1. potassium chromite (C2/m): DFT (PBEsol) largest spin moment on one atom 2.597 μB
2. FeHf2NbO8 (Cmm2): DFT (PBE) largest spin moment on one atom 3.971 μB
3. FePO3 (R3m): PBE+U largest spin moment on one atom 4.082 μB
4. LiCoMoO4 (P4122): PBE+U largest spin moment on one atom 2.650 μB
5. CuNa₂O₂ (Immm): TPSS largest spin moment on one atom 0.535 μB
6. SrMn2As2O8 (R-3): DFT (r2SCAN) largest spin moment on one atom 4.520 μB
7. K₃Mn₂NiO₆ (P1̄): DFT (r2SCAN) largest spin moment on one atom 3.650 μB
8. CrCs₂F₆Na (Fm3̄m): LAK largest spin moment on one atom 2.843 μB
9. FeI3O9 (P63): PBE+U largest spin moment on one atom 4.310 μB [lab value: ordered moment 4.08 μB (for Fe, 1.6 K, neutron powder diffraction)]
10. ClFeO₃Sr₂ (P4/nmm), ferromagnetic configuration: DFT (r2SCAN) largest spin moment on one atom 3.924 μB [lab value: ClFeO3Sr2 (P4/nmm): ordered moment 3.929 μB (for Fe, 4 K, neutron powder diffraction)]
11. Au₅CoCu₄ (Imma): DFT (PBE) largest spin moment on one atom 1.730 μB
12. Cs5Ni2FeO6 (I-42d): PBE+U largest spin moment on one atom 4.100 μB
13. F₆Mg₂Ni₂O (Fd3̄m): DFT (r2SCAN) largest spin moment on one atom 1.740 μB
14. MgCr2O4 (Fd-3m): PBE+U (remark: not the ground state) largest spin moment on one atom 2.765 μB [lab value: ordered moment 2.2 μB (spinel, for Cr)]
15. GaMn (Pm3̄m), at the lattice parameters of MnNi: DFT-LDA largest spin moment on one atom 0.000 μB
16. Mg₂MnO₈P₂ (P2₁/c): DFT (r2SCAN) largest spin moment on one atom 4.600 μB